DFT results

Task: estimate the r²SCAN result for BaCo4P4Y (P4/mmm) (remark: metallic, and in good metals electrons carry most of the heat).
Answer: B/G 1.49, longitudinal sound velocity v_L 5.70 km/s, transverse wave speed c_T 3.39 km/s, average sound velocity 3.75 km/s, Debye temperature T_D 444 K and amorphous limit of the lattice thermal conductivity 1.1 W/m·K

Q: What does r²SCAN give for Al4Ga2Zn5 (C2/m) (remark: metallic, and in good metals electrons carry most of the heat)?
A: The B/G is 3.13, the longitudinal sound velocity v_L is 4.27 km/s, the transverse wave speed c_T is 2.02 km/s, the average sound velocity is 2.27 km/s, the Debye temperature T_D is 264 K and the amorphous limit of the lattice thermal conductivity is 0.70 W/m·K.

Task: estimate the r²SCAN result for BaRh(BO3)2 (R-3).
Answer: B/G 2.88, longitudinal sound velocity v_L 5.88 km/s, transverse wave speed c_T 2.86 km/s, average sound velocity 3.22 km/s, Debye temperature T_D 414 K and amorphous limit of the lattice thermal conductivity 1.2 W/m·K

Q: What does r2SCAN+U give for SrTi4O8 (C2/m)?
A: The B/G is 1.67, the longitudinal sound velocity v_L is 6.63 km/s, the transverse wave speed c_T is 3.82 km/s, the average sound velocity is 4.24 km/s, the Debye temperature T_D is 520 K and the amorphous limit of the lattice thermal conductivity is 1.3 W/m·K.

Q: What does r²SCAN give for Pt6SbY (P4/mmm) (remark: metallic, and in good metals electrons carry most of the heat)?
A: The B/G is 3.79, the longitudinal sound velocity v_L is 3.97 km/s, the transverse wave speed c_T is 1.76 km/s, the average sound velocity is 1.98 km/s, the Debye temperature T_D is 230 K and the amorphous limit of the lattice thermal conductivity is 0.63 W/m·K.

Task: estimate the r2SCAN+rVV10 result for Mo3S4Se4W (P3m1).
Answer: B/G 1.42, longitudinal sound velocity v_L 4.02 km/s, transverse wave speed c_T 2.42 km/s, average sound velocity 2.68 km/s, Debye temperature T_D 297 K and amorphous limit of the lattice thermal conductivity 0.68 W/m·K

Q: What does r2SCAN+rVV10 give for C12H12N2O4 (P-1)?
A: The B/G is 2.16, the longitudinal sound velocity v_L is 4.67 km/s, the transverse wave speed c_T is 2.50 km/s, the average sound velocity is 2.79 km/s, the Debye temperature T_D is 400 K and the amorphous limit of the lattice thermal conductivity is 1.2 W/m·K.

Task: estimate the r²SCAN result for MgGe(PO4)2 (C2/m).
Answer: B/G 1.28, longitudinal sound velocity v_L 7.36 km/s, transverse wave speed c_T 4.55 km/s, average sound velocity 5.02 km/s, Debye temperature T_D 683 K and amorphous limit of the lattice thermal conductivity 1.9 W/m·K

Task: estimate the r²SCAN result for K3O(NO2) (I4cm).
Answer: B/G 1.94, longitudinal sound velocity v_L 4.31 km/s, transverse wave speed c_T 2.38 km/s, average sound velocity 2.65 km/s, Debye temperature T_D 296 K and amorphous limit of the lattice thermal conductivity 0.71 W/m·K

Task: estimate the r²SCAN result for Ca3In3NiSn2 (P-62m) (remark: metallic, and in good metals electrons carry most of the heat).
Answer: B/G 1.48, longitudinal sound velocity v_L 4.24 km/s, transverse wave speed c_T 2.53 km/s, average sound velocity 2.80 km/s, Debye temperature T_D 286 K and amorphous limit of the lattice thermal conductivity 0.61 W/m·K

Task: estimate the r²SCAN result for CoPtSc2 (P4/mmm) (remark: metallic, and in good metals electrons carry most of the heat).
Answer: B/G 2.07, longitudinal sound velocity v_L 4.92 km/s, transverse wave speed c_T 2.66 km/s, average sound velocity 2.97 km/s, Debye temperature T_D 347 K and amorphous limit of the lattice thermal conductivity 0.87 W/m·K

Q: What does r²SCAN give for MgZnS2 (Cm)?
A: The B/G is 2.56, the longitudinal sound velocity v_L is 5.86 km/s, the transverse wave speed c_T is 2.97 km/s, the average sound velocity is 3.33 km/s, the Debye temperature T_D is 358 K and the amorphous limit of the lattice thermal conductivity is 0.86 W/m·K.

Q: What does r²SCAN give for Cu4PtSc5 (P4/mmm) (remark: metallic, and in good metals electrons carry most of the heat)?
A: The B/G is 2.30, the longitudinal sound velocity v_L is 5.02 km/s, the transverse wave speed c_T is 2.63 km/s, the average sound velocity is 2.95 km/s, the Debye temperature T_D is 340 K and the amorphous limit of the lattice thermal conductivity is 0.86 W/m·K.

Task: estimate the r2SCAN+U result for delafossite CuFeO2.
Answer: B/G 3.06, longitudinal sound velocity v_L 6.48 km/s, transverse wave speed c_T 3.09 km/s, average sound velocity 3.48 km/s, Debye temperature T_D 460 K and amorphous limit of the lattice thermal conductivity 1.4 W/m·K

Q: What does r²SCAN give for Li2CO3 (P63/mcm)?
A: The B/G is 1.80, the longitudinal sound velocity v_L is 7.51 km/s, the transverse wave speed c_T is 4.25 km/s, the average sound velocity is 4.72 km/s, the Debye temperature T_D is 702 K and the amorphous limit of the lattice thermal conductivity is 2.2 W/m·K.

Q: What does r²SCAN give for RhV6W (Cmmm) (remark: metallic, and in good metals electrons carry most of the heat)?
A: The B/G is 3.31, the longitudinal sound velocity v_L is 5.92 km/s, the transverse wave speed c_T is 2.75 km/s, the average sound velocity is 3.09 km/s, the Debye temperature T_D is 387 K and the amorphous limit of the lattice thermal conductivity is 1.1 W/m·K.

Q: What does r²SCAN give for CrN (I4/m) (remark: metallic, and in good metals electrons carry most of the heat)?
A: The B/G is 2.63, the longitudinal sound velocity v_L is 5.36 km/s, the transverse wave speed c_T is 2.70 km/s, the average sound velocity is 3.02 km/s, the Debye temperature T_D is 394 K and the amorphous limit of the lattice thermal conductivity is 1.1 W/m·K.

Q: What does r²SCAN give for Ag2SrZn9 (R-3m) (remark: metallic, and in good metals electrons carry most of the heat)?
A: The B/G is 2.15, the longitudinal sound velocity v_L is 4.14 km/s, the transverse wave speed c_T is 2.22 km/s, the average sound velocity is 2.48 km/s, the Debye temperature T_D is 291 K and the amorphous limit of the lattice thermal conductivity is 0.74 W/m·K.

Task: estimate the r²SCAN result for Ta4Zn5 (I4/mmm) (remark: metallic, and in good metals electrons carry most of the heat).
Answer: B/G 1.99, longitudinal sound velocity v_L 4.52 km/s, transverse wave speed c_T 2.48 km/s, average sound velocity 2.76 km/s, Debye temperature T_D 327 K and amorphous limit of the lattice thermal conductivity 0.83 W/m·K

Q: What does r²SCAN give for MgP3Rh4Sr2 (P-4m2) (remark: metallic, and in good metals electrons carry most of the heat)?
A: The B/G is 2.31, the longitudinal sound velocity v_L is 5.45 km/s, the transverse wave speed c_T is 2.85 km/s, the average sound velocity is 3.19 km/s, the Debye temperature T_D is 367 K and the amorphous limit of the lattice thermal conductivity is 0.93 W/m·K.

Q: What does r2SCAN+rVV10 give for C4H6FN3Zn (I-42d)?
A: The B/G is 3.62, the longitudinal sound velocity v_L is 5.08 km/s, the transverse wave speed c_T is 2.28 km/s, the average sound velocity is 2.57 km/s, the Debye temperature T_D is 361 K and the amorphous limit of the lattice thermal conductivity is 1.2 W/m·K.

Q: What does r²SCAN give for Ga4La2Pt3Rh (P-4m2) (remark: metallic, and in good metals electrons carry most of the heat)?
A: The B/G is 3.89, the longitudinal sound velocity v_L is 4.03 km/s, the transverse wave speed c_T is 1.77 km/s, the average sound velocity is 1.99 km/s, the Debye temperature T_D is 221 K and the amorphous limit of the lattice thermal conductivity is 0.59 W/m·K.

Task: estimate the r²SCAN result for Mo3Na2O12Zr (C2/c).
Answer: B/G 1.85, longitudinal sound velocity v_L 4.55 km/s, transverse wave speed c_T 2.55 km/s, average sound velocity 2.84 km/s, Debye temperature T_D 364 K and amorphous limit of the lattice thermal conductivity 1.0 W/m·K

Q: What does r²SCAN give for CrLa2S6Sc (P21/c)?
A: The B/G is 2.03, the longitudinal sound velocity v_L is 5.62 km/s, the transverse wave speed c_T is 3.07 km/s, the average sound velocity is 3.42 km/s, the Debye temperature T_D is 365 K and the amorphous limit of the lattice thermal conductivity is 0.84 W/m·K.

Task: estimate the r²SCAN result for GaRu3Ti2 (P-3m1) (remark: metallic, and in good metals electrons carry most of the heat).
Answer: B/G 2.25, longitudinal sound velocity v_L 6.31 km/s, transverse wave speed c_T 3.33 km/s, average sound velocity 3.72 km/s, Debye temperature T_D 459 K and amorphous limit of the lattice thermal conductivity 1.2 W/m·K

Q: What does r2SCAN+rVV10 give for PdS2O6F2 (P-3)?
A: The B/G is 1.54, the longitudinal sound velocity v_L is 3.59 km/s, the transverse wave speed c_T is 2.12 km/s, the average sound velocity is 2.35 km/s, the Debye temperature T_D is 293 K and the amorphous limit of the lattice thermal conductivity is 0.77 W/m·K.

Task: estimate the r²SCAN result for O7Ru2Tb2 pyrochlore.
Answer: B/G 2.20, longitudinal sound velocity v_L 6.53 km/s, transverse wave speed c_T 3.47 km/s, average sound velocity 3.88 km/s, Debye temperature T_D 505 K and amorphous limit of the lattice thermal conductivity 1.4 W/m·K

Task: estimate the r²SCAN result for Ca3Sr2Zn4 (P21/c) (remark: metallic, and in good metals electrons carry most of the heat).
Answer: B/G 2.90, longitudinal sound velocity v_L 3.41 km/s, transverse wave speed c_T 1.66 km/s, average sound velocity 1.86 km/s, Debye temperature T_D 178 K and amorphous limit of the lattice thermal conductivity 0.39 W/m·K

Task: estimate the r²SCAN result for Pt12RhZn3 (P4/mmm) (remark: metallic, and in good metals electrons carry most of the heat).
Answer: B/G 2.98, longitudinal sound velocity v_L 4.36 km/s, transverse wave speed c_T 2.10 km/s, average sound velocity 2.36 km/s, Debye temperature T_D 286 K and amorphous limit of the lattice thermal conductivity 0.79 W/m·K

Task: estimate the r²SCAN result for Al2LaZn9 (I41/amd) (remark: metallic, and in good metals electrons carry most of the heat).
Answer: B/G 1.90, longitudinal sound velocity v_L 4.73 km/s, transverse wave speed c_T 2.63 km/s, average sound velocity 2.93 km/s, Debye temperature T_D 345 K and amorphous limit of the lattice thermal conductivity 0.87 W/m·K

In the lab, BrK (Fm-3m) shows a longitudinal speed of sound of 3.075 km/s (isotropic speed), a transverse speed of sound of 1.7 km/s (at 298 K) and a Debye temperature of 173 K (from elastic constants).
Task: estimate the r2SCAN+rVV10 result for CsCl-type BrK.
Answer: B/G 1.77, longitudinal sound velocity v_L 3.38 km/s, transverse wave speed c_T 1.92 km/s, average sound velocity 2.13 km/s, Debye temperature T_D 203 K and amorphous limit of the lattice thermal conductivity 0.41 W/m·K

Task: estimate the r2SCAN+rVV10 result for Ba6PS4 (Cmcm) (remark: metallic, and in good metals electrons carry most of the heat).
Answer: B/G 1.87, longitudinal sound velocity v_L 3.84 km/s, transverse wave speed c_T 2.15 km/s, average sound velocity 2.39 km/s, Debye temperature T_D 218 K and amorphous limit of the lattice thermal conductivity 0.43 W/m·K